Calculated properties

- Li3N (P6/mmm): HSE06@PBE calculated smallest direct gap 2.303 eV
- In3AlN4 (Pm, monoclinic): GW (G0W0@PBEsol) calculated smallest direct gap 0.942 eV
- B3 aluminum arsenide: GW (G0W0@LDA) calculated smallest direct gap 2.568 eV [measured: smallest direct gap = 2.9 eV (300 K)]
- WMoSe2Te2 (P-6m2, hexagonal), uniaxially strained by +1% along [11-20]: HSE06@PBE calculated smallest direct gap 1.262 eV
- SnO2 (tin dioxide) (P3221, trigonal): GGA-PBE calculated smallest direct gap 1.804 eV [measured: SnO2 (rutile, P42/mnm): band gap = 3.5 eV]
- LaNbO4 (P-4m2), on the lattice of YNbO4: SCAN calculated smallest direct gap 1.676 eV [measured: LaNbO4 (C2/c): optical gap = 4.35 eV (from a fit that allows for excitons, at an unstated temperature, by diffuse reflectance, on a powder)]
- KLuHf2Se6 (Amm2, orthorhombic): GGA-PBEsol calculated smallest direct gap 0.838 eV
- CuSbBr4 (P2/m, monoclinic), at 4 GPa: HSE03 calculated smallest direct gap 1.752 eV
- HfSn2N4 (Pm), on the lattice of GeSn2N4: r²SCAN calculated smallest direct gap 1.446 eV
- HfSnSe4 (P-3m1, trigonal), in the HfSnS4 lattice: HSE calculated smallest direct gap 1.389 eV
- K2TaNbO6 (Fm-3m, cubic): HSE06@PBE calculated smallest direct gap 3.617 eV
- In2GaAlO6 (R3, rhombohedral): LDA calculated smallest direct gap 2.262 eV
- MgCd2ZnSe4 (P3m1, trigonal): HSE06@PBE calculated smallest direct gap 1.919 eV
- Nb2O5 (niobium(V) oxide) (P21/m, monoclinic): PBE0@PBE calculated smallest direct gap 5.493 eV [measured: Nb2O5 (orthorhombic, Pbam): band gap = 3.5 eV]
- 6H-silicon carbide, starting from P63mc structure 2: HSE06@PBE calculated smallest direct gap 4.187 eV [measured: SiC (cubic, F-43m): smallest direct gap = 6.0 eV (300 K)]
- GeSi3 (Fmm2): GGA-PBE (remark: doubtful: the gap is so narrow that the bands may be crossed or inverted) calculated smallest direct gap 0.399 eV
- tetragonal BaTiO3 (P4mm): GW (G0W0@LDA) calculated smallest direct gap 3.938 eV [measured: smallest direct gap = 3.05 eV (tetragonal, single crystal, 298 K, from k^2 extrapolation, optical absorption edge)]
- HfZr2TiSe8 (Amm2): vdW-DF calculated smallest direct gap 0.663 eV
- Zr3TiS8 (Pmm2, orthorhombic): LDA calculated smallest direct gap 1.009 eV
- InGaAl2N4 (P3m1, trigonal): HSE06@PBE calculated smallest direct gap 2.066 eV
- ScInN2 (R-3m, rhombohedral), +1.6% equibiaxial strain in (0001): GW (G0W0@PBE) calculated smallest direct gap 3.038 eV
- SnGe2O6 (C222, orthorhombic), at 4 GPa: SCAN calculated smallest direct gap 3.350 eV
- GaAlAs2 (P3m1, trigonal): GGA-PBE calculated smallest direct gap 0.587 eV
- ZrSn3S8, sheet: r2SCAN+rVV10 calculated smallest direct gap 1.518 eV